Calculated properties

| crystal | space group | system | functional | remark | result | experimental value |
|---|---|---|---|---|---|---|
| wurtzite zinc selenide | - | - | r2SCAN meta-GGA | - | calculated lowest direct band-gap energy E_dir 1.923 eV | band gap = 2.8 eV (wurtzite, 0 K, direct) |
| trigonal Ga6P5As | #156 | - | r2SCAN meta-GGA | - | formation energy per atom -0.50 eV atom⁻¹ | - |
| monoclinic PtPdCd2 | #12 | neutral cadmium-on-palladium antisite (Cd_Pd), 36-atom simulation cell | DFT (PBE) | - | average outward displacement of the defect's nearest neighbors 0.021 Å; max. displacement of host atoms 0.111 Å | - |
| CsMgCl3 | P63/mmc | - | PET-OMat-S (machine-learned potential) | - | formation energy per atom -2.14 eV atom⁻¹ | - |
| zinc blende cadmium selenide | - | (110) slab, d_slab = 8.8 Å | DFT (PBE) | - | IP 5.73 eV | CdSe (wurtzite, P63mc): ionisation energy = 6.62 eV ((110) face, photothreshold) |
| rhombohedral PbSnSSe | #160 | (11-20) slab, d_slab = 6.4 Å | r2SCAN meta-GGA | - | IP 4.46 eV | - |
| InGaSeTe | P3m1 | - | PBE+D3(BJ) | - | cell length a 4.053 Å; c 16.49 Å | - |
| monoclinic ordered PbSe0.4Te0.6 | #12 | (010) slab, d_slab = 6.3 Å | revPBE | doubtful: it includes the strain energy of another functional's geometry | surface energy per unit area 0.10 J/m2 | - |
| Ge2SbGaTe5 | P3m1 | - | rev-vdW-DF2 | - | cell length a 4.195 Å; c 16.77 Å | - |
| monoclinic TaMoAs2I2 | #8 | - | PBE+D3(BJ) | doubtful | electronic DOS in a window of about ±0.2 eV centered on the Fermi energy 0.384 states/eV per atom | - |
| cubic CoCuAl | #216 | (110) slab, d_slab = 3.9 Å | DFT-LDA | - | vacuum work function 4.58 eV | - |
| zinc blende gallium bismuthide | - | - | DFT (PBE) | - | cell length a 6.454 Å | - |
| tetragonal Ba3Sc2S6 | #139 | - | DFT (PBEsol) | - | formation energy per atom -2.06 eV atom⁻¹ | - |
| trigonal ordered W0.5Mo0.5S0.5Te1.5 | #156 | neutral sulfur-on-tungsten antisite (S_W), 24-atom simulation cell | rev-vdW-DF2 | - | calculated energy gap between occupied and unoccupied states 0.000 eV | - |
| Ge5SSe2Te2 | Cm | (010) surface, 4.0 Å film | DFT (PBEsol) | - | surface energy per unit area 0.24 J/m2 | - |
| geikielite (magnesium titanate) | - | (0001) slab, d_slab = 18.5 Å | SevenNet-l3i5 (machine-learned potential) | - | surface energy per unit area 0.99 J/m2 | - |
| ZnCl2 | Pna21 | (100) surface, 6.4 Å film | RPBE | doubtful: it includes the strain energy of another functional's geometry | surface energy per unit area 0.13 J/m2 | - |
| trigonal Li2FeP2S6 | #149 | - | DFT (PBE) | - | calculated width of the largest electronic gap close to EF 0.381 eV; calculated energy gap between occupied and unoccupied states 0.000 eV | - |
| triclinic silica | #1 | bismuth atom occupying a silicon lattice site (Bi_Si) (site 3 of 4), x_Bi = 12.5% | DFT (PBEsol) | - | net magnetic moment of the simulation cell (spin only) 1 μB; maximum atom-resolved spin moment 0.256 μB | - |
| monoclinic ordered SnSi0.5Ge1.5N4 | #6 | - | DFT (PBEsol) | doubtful | formation energy per atom -0.15 eV atom⁻¹ | - |
| TiW | P21/m | (100) surface, 5.5 Å film | DFT (PBE) | - | surface energy per unit area 2.51 J/m2 | - |
| tetragonal ordered Zr0.5Ti0.5O2 | #88 | (001) slab, d_slab = 5.2 Å | DFT (PBEsol) | - | IP 7.41 eV | - |
| orthorhombic Pt5NiSi3 | #38 | (010) slab, d_slab = 11.3 Å | r2SCAN meta-GGA | - | vacuum work function 5.16 eV | - |
| TaAs | P-6m2 | (11-20) surface, 11.8 Å film | DFT (PBEsol) | - | vacuum work function 4.33 eV | - |
| tetragonal Mo5As4 | #87 | (110) slab, d_slab = 13.7 Å | PET-OMat-S (machine-learned potential) | - | surface energy per unit area 0.83 J/m2 | - |
| alpha-vanadium(V) oxide | #59 | tin atom occupying a vanadium lattice site (Sn_V), x_Sn = 12.5% | PBE+D3(BJ) | - | net magnetic moment of the simulation cell (spin only) 1 μB; maximum atom-resolved spin moment 0.765 μB | - |
| cubic NdPt3 | #221 | - | DFT (PBEsol) | - | electronic DOS in a window of about ±0.2 eV centered on the Fermi energy 2.073 states/eV per atom; average band velocity magnitude at EF 1.235 10⁵ m/s; spin polarisation of the electronic states near the Fermi level 75.74 %; maximum atom-resolved spin moment 2.693 μB | - |
| orthorhombic ordered Cd0.2Zn0.8S0.2Se0.8 | #44 | (100) slab, d_slab = 6.1 Å | HSE06@PBE | - | calculated lowest direct band-gap energy E_dir 2.749 eV | - |
| YAuSn | - | thin film exposing the (10-10) face, with a thickness of about 8 Å | DFT (PBE) | - | vacuum work function 4.48 eV | - |
| orthorhombic tin monoxide | #57 | two-dimensional structure, number of layers: 2 | rev-vdW-DF2 | - | IP 5.21 eV | SnO (P4/nmm): ionisation energy = 4.65 eV (film, p-type, measured in air, photoelectron spectroscopy in air) |
| alpha-titanium | - | (0001) slab, d_slab = 13.7 Å | MS2 | - | vacuum work function 4.60 eV | work function = 4.45 eV ((0001) face) |
| monoclinic ZrMoS4 | #8 | two-dimensional structure, number of layers: 2 | PBE+D3(BJ) | - | ⟨dNN⟩ 2.446 Å; z_max − z_min of the atomic positions 9.094 Å; average interlayer spacing 5.881 Å | - |